hexagonal indium sulfide InS [P6$_3$/mmc], two-dimensional crystal, 4 layers / PBE+D3(BJ) / computed minimum vertical band gap: 1.077 eV; vs experimental value: bulk InS (β, orthorhombic): smallest direct gap 2.58 eV
ferroelectric NaNO$_2$, (010) surface, 10.8 Å film / LDA / computed minimum vertical band gap: 1.970 eV; vs experimental value: bulk NaNO2 (Imm2): optical gap 3.14 eV (293.15 K, optical absorption edge)
ZrGeO4 [I-4m2], (100) surface, 5.8 Å film / HSEsol / computed minimum vertical band gap: 4.223 eV
anatase-type ZrO$_2$, (110) surface, 4.2 Å film / HSE06@PBE / computed minimum vertical band gap: 4.738 eV; vs experimental value: bulk ZrO2 (monoclinic, P21/c): smallest direct gap 5.3 eV (electron energy loss spectroscopy)